DFT results

Compound  Space group  Case  measured  Theory  Remark  Result
ZrGeTe  P4/nmm  -2.4% uniaxial strain along [001]  unstrained ZrGeTe (P4/nmm): volume 21.42 Å³/atom (diffraction)  r2SCAN+rVV10  -  V/N 21.4 Å^3/atom
orthorhombic MnFe2Pt2Co7  Pmm2  +1.5% [100]/[010] shear strain  -  MACE-MPA-0 (machine-learned potential)  -  energy difference ΔE with respect to the unstrained lattice 0.968 meV per atom; shearing stress (τ) 1.688 GPa
SbI3  -  atomically thin sheet  -  PBE+D3(BJ)  -  in-plane ⟨Y2D⟩ 14.73 N/m
hexagonal NaLiBa2P2  P-62m  -  -  PET-OMat-S (machine-learned potential)  -  V/N 27.6 Å^3/atom
Hf2NbTi2C5  Imm2  -  -  GGA-PBE  -  DOS near EF (about ±0.2 eV) 0.218 states/eV per atom
tetragonal Sr2HfRuO6  I4/m  -  -  DFT-LDA  -  lattice parameter a 5.566 Å; c 7.976 Å; density 7.402 g cm⁻³; mean NN distance 2.091 Å
tetragonal ZnBAlS4  I-4  -  -  HSE06@PBE  -  calculated electronic band gap 3.97 eV
elpasolite Cs2LiYCl6  Fm-3m  -1% uniaxial strain parallel to [110]  unstrained Cs2LiYCl6 (Fm-3m): volume 28.82 Å³/atom (diffraction)  PET-MAD-S 1.6 (machine-learned potential)  -  V/N 28.7 Å^3/atom
ScInN2  Pna21  -  -  WC  -  average electron effective mass 0.52 mₑ
trigonal Ni2Al  P-3m1  -  -  revTPSS  -  DOS near EF (about ±0.2 eV) 0.528 states/eV per atom
SnGe2O6  C222  on the lattice of Ti2SnO6  -  PBEsol0  -  calculated electronic band gap 3.80 eV
trigonal MgGeN2  P3m1  (0001) plane strained biaxially by +3%  -  PET-OMAD-S (machine-learned potential)  without LO-TO splitting  highest-frequency Γ mode without LO–TO splitting 782 cm^-1
tetragonal ScAlO3  I4/mcm  -  -  revPBE  doubtful: it includes the strain energy of another functional's geometry  formation energy per atom -2.94 eV atom⁻¹
cubic ScTiO3  Pm-3m  at a pressure of 4 GPa  -  PBE+rVV10L  -  V/N 11.0 Å^3/atom
cubic ZrCu2Ag  Fm-3m  -  -  GGA-PBEsol  -  bulk elastic modulus 140 GPa
orthorhombic Zr2SiGe  Pmn2_1  -  -  AM05  -  DOS near EF (about ±0.2 eV) 0.244 states/eV per atom
Ga4SSe2Te3  -  atomically thin sheet  -  HSE06@PBE  doubtful  IP 4.72 eV
TaNb2VO10  P-4  -3.6% biaxial strain in the (001) plane, other dimensions held  -  GGA-PBE  -  calculated electronic band gap 2.38 eV
hexagonal MoSn2  P6_222  -  -  GGA-PBE  -  min. optical phonon freq. at Γ (imag. as negative) 81.56 cm^-1
monoclinic TiRu3O8  C2/m  -1% uniaxial strain parallel to [001]  -  MACE-MPA-0 (machine-learned potential)  -  V/N 10.9 Å^3/atom
MoWS4  P-6m2  +1% biaxial strain in the (0001) plane, other dimensions held  unstrained MoWS4 (alloy, P63/mmc): band gap 1.4 eV (photoluminescence at ambient conditions)  GW (G0W0@LDA)  -  calculated electronic band gap 1.19 eV
cubic Pt3Bi2Se2  I2_13  -1% uniaxial strain parallel to [110]  -  GGA-PBE  -  V/N 23.3 Å^3/atom
ScGaAl2N4  P-42m  -  -  B3LYP  -  calculated electronic band gap 4.80 eV
Ga5AlN6  P3m1  -  -  GGA-PBE  -  min. optical phonon freq. at Γ (imag. as negative) 77.65 cm^-1; mean clamped-ion dielectric constant 5.721; polarization-averaged long-wavelength refractive index 2.392